{"formula": "Al2B2N3Sb", "sg": "#187", "xc": "r2SCAN+rVV10", "density of electronic states g(E) within roughly 0.2 eV on either side of the Fermi level [states/eV per atom]": 0.420}
{"formula": "MgHfFe2Pt2", "sg": "#44", "xc": "MACE-MPA-0 (machine-learned potential)", "V/N [Å³/atom]": 15.7}
{"formula": "TiFe2Co2Ni7", "sg": "P-4m2", "xc": "MACE-MPA-0 (machine-learned potential)", "elastic tensor component C44 [GPa]": 134.9, "Poisson's ratio (Voigt–Reuss–Hill average)": 0.285, "longitudinal wave speed c_L in a polycrystal [km s⁻¹]": 6.344, "v_t (polycrystal) [km s⁻¹]": 3.479, "Debye temperature from elastic constants [K]": 512.8}
{"formula": "ScInGa2O6", "sg": "#8", "xc": "PBE", "conduction-band effective mass [m_e]": 0.30}
{"formula": "WSSe", "sg": "#187", "case": "+1.6% biaxial strain in the (0001) plane", "xc": "PBE+D3(BJ)", "out-of-plane strain normal to (0001) [%]": -0.580}
{"formula": "Rb3NbO8", "sg": "#121", "xc": "PBE", "cell parameter a [Å]": 7.176, "c lattice constant [Å]": 8.268, "volumetric mass density [g/cc]": 3.723, "mean nearest-neighbour distance [Å]": 1.888, "lab value": "a = 7.061, c = 8.063 Å (single crystal, single-crystal X-ray diffraction)"}
{"formula": "KCaCO3F", "sg": "#187", "case": "-2% biaxial strain in the (0001) plane", "xc": "HSE06@PBE", "theoretical minimum direct band gap [eV]": 6.230}
{"formula": "VTe2", "case": "freestanding sheet, +3% biaxial strain in its plane", "xc": "PBEsol", "remark": "doubtful", "density of electronic states g(E) within roughly 0.2 eV on either side of the Fermi level [states/eV per atom]": 0.604, "E_strain [meV/atom]": 11.55}
{"formula": "PdCoSi4", "sg": "P4/mmm", "case": "+1.5% biaxial strain in the (001) plane", "xc": "PBEsol", "remark": "without LO-TO splitting", "highest phonon wavenumber at q = 0 (without LO–TO splitting) [cm-1]": 399}
{"formula": "Cs2TeBr6", "sg": "#225", "case": "on the lattice of Cs2TeI6", "xc": "PBEsol", "remark": "without LO-TO splitting", "highest phonon wavenumber at q = 0 (without LO–TO splitting) [cm-1]": 191}
{"formula": "InGaAlAs3", "sg": "#156", "xc": "r2SCAN", "theoretical electronic band gap [eV]": 0.57}
{"formula": "breathing pyrochlore CuGaCr4S8", "xc": "LDA", "remark": "doubtful: it includes the strain energy of another functional's geometry", "E_form [eV atom⁻¹]": -0.72}
{"formula": "ordered W0.25Mo0.75", "sg": "#65", "xc": "LDA", "E_form [eV atom⁻¹]": 0.00}
{"formula": "fluorite-type CoSi2", "xc": "MACE-MPA-0 (machine-learned potential)", "E_form [eV atom⁻¹]": -0.49, "lab value": "formation enthalpy = -24.6 kcal/mol, or -0.356 eV/atom (298 K)"}
{"formula": "Ti2NbMoN4", "sg": "#156", "case": "-0.5% uniaxial strain along [1-100]", "xc": "PW91", "density of electronic states g(E) within roughly 0.2 eV on either side of the Fermi level [states/eV per atom]": 0.644}
{"formula": "Co4HfZrSi4", "sg": "C2/m", "xc": "PBEsol", "cell parameter a [Å]": 10.24, "lattice constant b [Å]": 3.696, "c lattice constant [Å]": 7.393, "volumetric mass density [g/cc]": 7.858, "mean nearest-neighbour distance [Å]": 2.342, "β (conventional cell) [°]": 111.2}
{"formula": "AgGaS2", "sg": "#38", "xc": "PBEsol", "volumetric mass density [g/cc]": 4.641, "mean nearest-neighbour distance [Å]": 2.342, "cell parameter a [Å]": 7.905, "lattice constant b [Å]": 7.801, "c lattice constant [Å]": 11.22, "lab value": "AgGaS2 (tetragonal, I-42d): density = 4.701 g/cm³ (single crystal)"}
{"formula": "CuAlCr2Te6", "sg": "#146", "xc": "PBEsol", "density of electronic states g(E) within roughly 0.2 eV on either side of the Fermi level [states/eV per atom]": 0.508, "spin polarization near the Fermi level [%]": 27.04, "maximum local spin moment [μB]": 2.749}
{"formula": "half-Heusler HfNiSn", "sg": "#216", "xc": "PBE", "minimum optical phonon frequency ω_min at the Γ point (imaginary modes negative) [cm-1]": 164.7}
{"formula": "WMn", "sg": "#65", "case": "+3.38% shear strain between [100] and [001]", "xc": "LAK", "magnetic moment per atom [μB per atom]": 1.14}
{"formula": "ordered Hf0.5Zr0.5", "sg": "#187", "xc": "PW91", "theoretical electronic band gap [eV]": 0.00}
{"formula": "CuSe", "sg": "#216", "xc": "PBE", "remark": "doubtful: it includes the strain energy of another functional's geometry", "energy relative to the P63/mmc phase [meV/atom]": -5.61}
{"formula": "TiVSi2", "sg": "#65", "xc": "PBE", "E_form [eV atom⁻¹]": -0.41}
{"formula": "LuGa3", "sg": "Pm-3m", "xc": "PBE", "elastic tensor component C44 [GPa]": 38.69, "Poisson's ratio (Voigt–Reuss–Hill average)": 0.273, "longitudinal wave speed c_L in a polycrystal [km s⁻¹]": 3.758, "v_t (polycrystal) [km s⁻¹]": 2.099, "Debye temperature from elastic constants [K]": 261.8, "lab value": "Debye temperature = 232 K (cubic AuCu3-type, single crystal, calorimetric, specific heat)"}